Simulation summary

We ran DFT-HSE06 on monoclinic AlLu4SiNO8 [P21/c, no. 14] and found that its lowest optical-branch frequency at the BZ center (negative for an imaginary mode) is 55.59 cm⁻¹.

When NiGe4 [P3121] is calculated with DFT-r2SCAN, the V/N is 17 Å³ per atom.

When orthorhombic Au5PtCoFe [Pmm2, no. 25] is calculated with DFT-HSE06 (remark: doubtful: it includes the strain energy of another functional's geometry), the ΔE_f is 0.0 eV atom⁻¹.

When rhombohedral Bi2Se2S [R3m, no. 160] is calculated with RPA@r2SCAN (remark: doubtful: it includes the strain energy of another functional's geometry), the ΔE_f is -0.4 eV atom⁻¹.

When tetragonal Pd5ScSb [P4/mmm, no. 123] is calculated with PET-MAD-S 1.6 (machine-learned potential), the elastic modulus C44 is 63.68 GPa, the Poisson's ratio (Hill) is 0.334, the speed of sound (longitudinal, polycrystalline) is 4.449 km/s, the speed of sound (shear waves, polycrystal) is 2.222 km/s and the Debye temperature from elastic constants is 287.4 K.

We ran DFT-HSE06 on hexagonal AlNb2N [P63/mmc, no. 194] ((10-10) biaxial strain, ε = -1.2%) and found that its electronic density of states near the Fermi level (within about 0.2 eV) is 0.201 states/eV per atom, its energy relative to the unstrained structure is 4.858 meV per atom and its mean biaxial stress (tension positive) is -4.576 GPa.

When tetragonal CuRu2Zr3 [P4/mmm, no. 123] is calculated with DFT-r2SCAN, the calculated E_g is 0.0 eV.

Experiment gives unstrained BiFeO3 (R3c) a volume of 12.46 Å³/atom (298 K, diffraction). When rhombohedral bismuth ferrite ((11-20) biaxial strain, ε = -1%) is calculated with DFT-HSE06, the V/N is 12 Å³ per atom.

When tetragonal BaAgOH [P4/nmm, no. 129] is calculated with SCAN, the calculated E_g is 0.0 eV.

When W3Mo5 [Imm2] is calculated with DFT-r2SCAN, the V/N is 16 Å³ per atom.

We ran optPBE-vdW on trigonal B2Al4N5As [P3m1, no. 156] and found that its V/N is 11 Å³ per atom.

When cubic SnPtCa [P213, no. 198] is calculated with DFT-PBEsol, the V/N is 26 Å³ per atom.

When cubic Al4AgCo3 [Im-3m, no. 229] is calculated with EAM (force field), the lowest optical-branch frequency at the BZ center (negative for an imaginary mode) is -100.2 cm⁻¹.

We ran DFT-PBEsol on tetragonal MnInAgTe2 [I-4m2, no. 119] and found that its ΔE_f is -0.1 eV atom⁻¹.

When cubic CoV4Nb [F-43m, no. 216] is calculated with PET-OMat-S (machine-learned potential), the B_0 is 167 GPa.

When orthorhombic carbon diselenide (CSe2) [Pbcn, no. 60] is calculated with GW (G₀W₀@HSE06), the calculated min. direct gap is 4.828 eV.

When tetragonal BiNiNO [P4/nmm, no. 129] (under 12 GPa) is calculated with DFT-HSE06, the electronic density of states near the Fermi level (within about 0.2 eV) is 0.124 states/eV per atom.

We ran DFT-r2SCAN on monoclinic TaPb2ScO6 [P21/c, no. 14] and found that its V/N is 13 Å³ per atom.

When orthorhombic Al2Ga2InP5 [C2221, no. 20] is calculated with DFT-r2SCAN, the V/N is 21 Å³ per atom.

We ran PET-OMat-S+D3(BJ) (machine-learned potential) on tetragonal RhK2CsO2 [I4/mmm, no. 139] ((001) biaxial strain, ε = +1%) and found that its V/N is 24 Å³ per atom.

When monoclinic PtTaS4 [P2/m, no. 10] is calculated with HSE03, the electronic density of states near the Fermi level (within about 0.2 eV) is 0.466 states/eV per atom.

As measured, C9H6CrO3 (P21/m) has a = 6.023, b = 10.94, c = 6.517 Å (single crystal, 100 K, single-crystal X-ray diffraction, on the paper's own axes). We ran HSE06+D3 on monoclinic benzene chromium tricarbonyl (C9H6CrO3) [P21/m, no. 11] (under 2 GPa) and found that its unit cell dimension a is 5.793 Å, its lattice parameter b is 10.50 Å, its unit-cell parameter c is 6.267 Å, its ρ_calc is 1.892 g/cm^3, its average nearest-neighbour interatomic distance is 1.142 Å and its distance from carbon to the closest atom in its first coordination shell is 1.076 Å.

We ran DFT-r2SCAN on trigonal Zn2Ni2NbTi [P-3m1, no. 164] ((0001) biaxial strain, ε = -1.5%) and found that its electronic density of states near the Fermi level (within about 0.2 eV) is 0.449 states/eV per atom, its energy relative to the unstrained structure is 7.496 meV per atom and its mean biaxial stress (tension positive) is -5.737 GPa.

When rhombohedral SnSc8P6 [R-3, no. 148] (under 1.5 GPa) is calculated with DFT-HSE06, the electronic density of states near the Fermi level (within about 0.4 eV) is 0.412 states/eV per atom.

We ran DFT-HSE06 on trigonal TaSn2Sc3Ca3O14 [P321, no. 150] (under 6 GPa) and found that its V/N is 13 Å³ per atom.

We ran DFT-PBEsol on tetragonal Ga2TlAg3Se6 [I-4, no. 82] and found that its elastic modulus C44 is 21.34 GPa, its Poisson's ratio (Hill) is 0.368, its speed of sound (longitudinal, polycrystalline) is 3.554 km/s, its speed of sound (shear waves, polycrystal) is 1.625 km/s and its Debye temperature from elastic constants is 185.0 K.

We ran DFT-r2SCAN on Cu2InGaS4 [I-42m] (at 4.5 GPa) and found that its calculated E_g is 0.8 eV.

When orthorhombic C8O4Te2 [Pnnm, no. 58] ((001) biaxial strain, ε = +2%) is calculated with HSE06+D3, the unit cell dimension a is 4.503 Å, the lattice parameter b is 9.042 Å, the unit-cell parameter c is 12.04 Å, the ρ_calc is 2.814 g/cm^3, the average nearest-neighbour interatomic distance is 1.378 Å and the distance from carbon to the closest atom in its first coordination shell is 1.205 Å.

When monoclinic NiRu5Si6 [C2/m, no. 12] is calculated with DFT-PBEsol, the ρ_calc is 8.318 g/cm^3, the average nearest-neighbour interatomic distance is 2.480 Å, the unit cell dimension a is 12.24 Å, the lattice parameter b is 4.110 Å, the unit-cell parameter c is 7.074 Å and the conventional unit cell angle β is 124.7 deg.

We ran SCAN+rVV10 on tetragonal Cu5MnAs [P4/mmm, no. 123] (under 5 GPa) and found that its net magnetic moment μ is 0.6 μ_B/atom.

When monoclinic PtPdB [P2/m, no. 10] is calculated with PET-MAD-S 1.6 (machine-learned potential), the V/N is 13 Å³ per atom.

When C6H8I4Hg2N2 [P-1] is calculated with PET-OMat-S+D3(BJ) (machine-learned potential), the V/N is 17 Å³ per atom.